DFT results

Compound & Space group & System & measured & Functional & Remark & Result \\
\hline
HfTi$_2$VO$_8$ & Pm, #6 & - & - & hybrid DFT (HSE06) & doubtful & theoretical largest spacing between adjacent energy levels near the Fermi level 2.741 eV \\
Ga$_2$AlP$_3$ & P3m1, #156 & - & - & HSE06@PBE & - & theoretical largest spacing between adjacent energy levels near the Fermi level 2.164 eV; theoretical energy separation between the highest filled and lowest empty states 2.164 eV \\
WSeTe & P6$_3$mc, #186 & As dopant on a Se site (As$_{Se}$), substituted fraction x = 1/8 & - & optB88-vdW & - & theoretical largest spacing between adjacent energy levels near the Fermi level 0.503 eV; theoretical energy separation between the highest filled and lowest empty states 0.000 eV \\
In2Ga3N5 & R3m & - & In2Ga3N5 (alloy, P63mc): band gap = 2.05 eV (film, optical transmission) & DFT (LDA) & - & theoretical largest spacing between adjacent energy levels near the Fermi level 0.267 eV; theoretical energy separation between the highest filled and lowest empty states 0.267 eV \\